Calculated properties

## Ru₄Pt₂NiAl₇ (P4mm, No. 99)
TPSS results
DOS near E_F (about ±0.4 eV): 0.439 states/eV per atom

## Ga₂AlN₂Sb (P3m1, No. 156)
PBE results
calculated density: 5.183 g cm⁻³
mean nearest-neighbor separation: 2.075 Å
lattice constant a: 3.158 Å
c-axis length: 11.73 Å
average N-site bond length (4 nearest neighbors): 1.943 Å

## Bi₂Ga₂AlN₅ (I-4m2, No. 119)
r²SCAN results
formation energy per atom: 0.01 eV per atom

## YBiIn₂O₆ (P-3m1, No. 164)
SevenNet-l3i5 (machine-learned potential) results
lowest optical-branch frequency at the BZ center (negative for an imaginary mode): 42.00 cm⁻¹

## SiGe (Cm)
PBEsol results
speed of sound (shear waves, polycrystal): 3.781 km s⁻¹
Debye temperature from elastic constants: 448.4 K

## hafnium chloronitride (HfNCl) (R-3m, No. 166), (0001)-plane biaxial strain: +0.5%
optB88-vdW results
mean atomic volume: 17.0 A^3/atom

## ZrTi₇Si₈ (Pmmm, No. 47)
PBEsol results
DOS near E_F (about ±0.4 eV): 0.568 states/eV per atom

## boron nitride (BN), nanosheet, under an in-plane biaxial strain of +1%
PBEsol results
CBM depth below vacuum: 1.37 eV

## MnZnTiO₄ (Imma, No. 74), +0.75% [001] uniaxial strain
LDA results
magnetic moment: 0.69 μ_B/atom

## Sn₂GeSi₅ (P-42m, No. 111)
LDA results
C33: 129.1 GPa
C44: 62.09 GPa
VRH Poisson's ratio: 0.228
theoretical Vickers hardness (H_v, empirical model): 7.730 GPa
speed of sound (longitudinal, polycrystalline): 5.953 km s⁻¹
speed of sound (shear waves, polycrystal): 3.535 km s⁻¹

## IrPtCo₂Cu₂ (P3m1, No. 156)
PBEsol results
magnetic moment: 0.62 μ_B/atom

## Fe2Ge3Si (Fmm2)
PBEsol results
longest Ge bond length in the first coordination shell: 3.113 Å

## Ga2AlN3 (P3m1)
PBE+D3(BJ) results
theoretical VBM–CBM gap: 2.29 eV
observed: Ga2AlN3 (alloy, P63mc): band gap = 4.09 eV (film, photoluminescence peak)

## TiIrPd₂Si₄ (Pm, No. 6), (001) in-plane biaxial strain of +2%, no out-of-plane cell relaxation
r²SCAN results
DOS near E_F (about ±0.2 eV): 0.270 states/eV per atom

## tin(IV) oxide (SnO₂) (I-42d, No. 122)
revPBE results
remark: doubtful: it includes the strain energy of another functional's geometry
formation energy per atom: -1.15 eV per atom
observed: SnO2 (tetragonal, P42/mnm): formation enthalpy = -580.7 kJ/mol, or -2.006 eV/atom (298 K)

## FeNi2B3 (C2/m), +2.25% shear strain between [100] and [010]
PBE results
theoretical VBM–CBM gap: 0.00 eV

## GeSiN2O (Cm), -0.75% biaxial strain in the (100) plane
PBEsol results
effective mass of electrons: 0.41 mₑ

## VSSe (P-6m2, No. 187), with the lattice vectors of NbSSe
PBE+D3(BJ) results
magnetic moment: 0.26 μ_B/atom

## Sc6FeSb2 (P-62m), -3% biaxial strain in the (0001) plane
r2SCAN+rVV10 results
DOS near E_F (about ±0.2 eV): 0.841 states/eV per atom

## Au₂Ni₃Sn₂ (Cm, No. 8), -0.8% [010] uniaxial strain
PBE results
mean atomic volume: 17.0 A^3/atom

## β-copper monoiodide (P6₃mc, No. 186)
vdW-DF-cx results
remark: doubtful: it includes the strain energy of another functional's geometry
ΔE relative to the ZB phase: 2.67 meV per atom

## In₂AsSb (Pmm2, No. 25)
PBEsol results
mean atomic volume: 24.6 A^3/atom

## NaAg₇O₄ (R-3m, No. 166), with the lattice vectors of CuAg₇O₄
mBJ results
hole effective mass (harmonic mean over directions): 0.673 mₑ

## C14 SrMg₂
r2SCAN+D3(BJ) results
remark: doubtful: it includes the strain energy of another functional's geometry
formation energy per atom: -0.11 eV per atom
observed: formation enthalpy = -21.4 kJ/mol